Computed values

Compound  Symmetry  System  Theory  Volume [A^3/atom]  lab value
CdGa2SnAs4  I-42m  -  PET-MAD-S 1.6 (machine-learned potential)  25.5  -
Ga1 In4 P3 Sb2  R3m  under an applied pressure of 8 GPa  HISS  24.9  -
Hg2ZnSeTe2  Imm2  -1.2% uniaxial strain along [100]  LDA  29.3  -
AlB2-type yttrium diboride  P6/mmm  -  MACE-MPA-0 (machine-learned potential)  11.9  volume = 12.12 Å³/atom (diffraction)
B2 Ir1 N2 Ni1 Y2  P-4m2  -  MACE-MPA-0 (machine-learned potential)  12.0  -
6H-SiC  P63mc  +1% biaxial strain in the (11-20) plane  PBEsol  10.5  unstrained SiC (6-layer polytype, P63mc): volume = 10.36 Å³/atom (diffraction)
K2GeBr4  C2/m  -  PET-MAD-S 1.6 (machine-learned potential)  31.9  -
C3 Ga4  R-3m  -1.6% equibiaxial strain in (0001)  r²SCAN  12.0  -
NbRh3  Pm-3m  -3% biaxial strain in the (111) plane  HISS  13.5  unstrained NbRh3 (Pm-3m): volume = 14.34 Å³/atom (diffraction)
zincblende SiGe  F-43m  uniaxial strain ε = +1.5% along [110]  SevenNet-l3i5 (machine-learned potential)  22.0  -
Bi1 O11 Sb1 Ti4  Cm  -  LDA  11.7  -
Cd1 I1 Sb1  P2_1/m  -  rVV10  39.3  -
Ca1 Cl8 Sr1 Zn2  I-4  -  PBEsol  23.6  -
Ni2Ga  I4/mcm  at 8 GPa  LDA  11.1  -
hafnium(IV) chloride  I4_1/amd  -  PBEsol  21.8  HfCl4 (P2/c): volume = 27.35 Å³/atom (diffraction)
HfTi2Al4  I4/mmm  -  PET-MAD-S 1.6 (machine-learned potential)  16.9  -
Pt5 W1  P-62m  uniaxial strain ε = +2% along [1-100]  r2SCAN+SOC  15.3  -
N6 Sc1 Y5  C2/m  -  r²SCAN  14.1  -
Cd1 La1 Mg1 Sc1  F-43m  -  HSE06  26.9  -
Ag1 H4 Mo1 N1 O4  I-4  -  HSE06+D3  13.6  -
MoPt3  I4/mmm  -  r2SCAN+rVV10  15.0  -
HfSSe  P3m1  +1% biaxial strain in the (0001) plane  rVV10  24.6  -
RbKZn2As2  P-3m1  -  revTPSS  26.8  -
Hf2 O8 Si1 Ti1  I-4m2  under an applied pressure of 6 GPa  PBEsol  11.1  -